compound  symmetry  system  method  remark  result  lab value
TbBa₂SbO₆  Fm3̄m  -  r2SCAN  -  highest spin magnetic moment among all atomic sites 5.803 μ_B  -
Ca₂SF₂  P3̄m1  -  TASK  -  calculated electronic band gap 5.34 eV  -
PbSnPd₆Mg₄  C2/m  -  r²SCAN+rVV10  -  density of states N(E) averaged over approximately EF ± 0.4 eV 0.344 states/eV per atom  -
Hg3Bi2S2Cl8  C2/m  -0.8% biaxial strain in the (100) plane  HSE06@PBE  -  calculated Eg^dir 4.149 eV  unstrained Hg3Bi2S2Cl8 (C2/m): band gap = 3.26 eV (optical measurement)
PbRuBa₂S₆  P4/mmm  at 2 GPa  PBEsol  -  atomic volume 23.7 Å³ per atom  -
Co₈RhPt  P4/m  +2% biaxial strain in the (001) plane  r2SCAN  -  strain along the (001) plane normal -2.792 %  -
PbSnTe2  C2/m  -  PET-OMAD-S (machine-learned potential)  -  atomic volume 32.2 Å³ per atom  -
chalcostibite CuSbS2  Pnma  -3.6% uniaxial strain along [010]  CHGNet 0.3.0+D3(BJ) (machine-learned potential)  doubtful: it relaxed to a cell whose proportions differ from the given one's by over 8%  elastic strain energy 2.358 meV atom⁻¹; stress along the uniaxial loading direction (positive for tension) -0.926 GPa  -
Co₃W  Pm3̄n  spins alternating (111) planes  PBEsol  -  atomic volume 11.4 Å³ per atom  Co3W (P63/mmc): volume = 11.69 Å³/atom (diffraction)
Sn₆Ge₇Pb₃  Pm  -  PBEsol  -  atomic volume 30.3 Å³ per atom  -
HgZnMg₂Te₄  Pmm2  -  HSE06  -  calculated electronic band gap 1.80 eV  -
Sn₈PdAgNi₄  C2/m  -1% biaxial strain in the (001) plane  MACE-MPA-0 (machine-learned potential)  -  atomic volume 20.0 Å³ per atom  -
SnCuSr  P6₃/mmc  -  r2SCAN  -  atomic volume 27.2 Å³ per atom  -
AlIr₆Fe  P4/mmm  spins up-up-down  SOGGA  doubtful  total energy with respect to the ferromagnetically initialised state -11.54 meV per Fe atom  -
Mg₃Ti₅  Cmmm  -  r2SCAN  -  formation energy 0.20 eV/atom  -
Cu2NiSn  P4/mmm  -3% uniaxial strain along [110]  rMS-RPBEl  doubtful  elastic strain energy 8.483 meV atom⁻¹  -
C₂H₈N₂  P2₁/c  at 2 GPa  HSE06+D3  -  conduction-band effective mass 0.60 m_e  -
cubic Mn₇CaO₁₂  -  -  r2SCAN  not the ground state  R at 589 nm 13.03 %; refractive index at 589 nm 2.017; extinction coefficient k at 589 nm 0.418; refractive index at 193 nm 1.670; extinction coefficient k at 193 nm 1.071  -
IrRuNb₂O₈  Imm2  +1.5% biaxial strain in the (001) plane, other dimensions held  LDA  -  calculated electronic band gap 0.00 eV  -
PtSnO₄  Cmmm  -  PBEsol  -  atomic volume 11.5 Å³ per atom  -
Ni₄PtCo₃  Cm  -  PET-OMat-S (machine-learned potential)  -  B0 169 GPa  -
Ta₂HfGe₂  P4/mbm  -  PBEsol  -  atomic volume 16.8 Å³ per atom  -
HfTiCSi  R3m  -  SCAN  -  density of states N(E) averaged over approximately EF ± 0.2 eV 0.390 states/eV per atom; mean Fermi speed 5.049 10⁵ m/s  -
ZrTaC2  P-3m1  -  HSE06  -  B0 291 GPa  -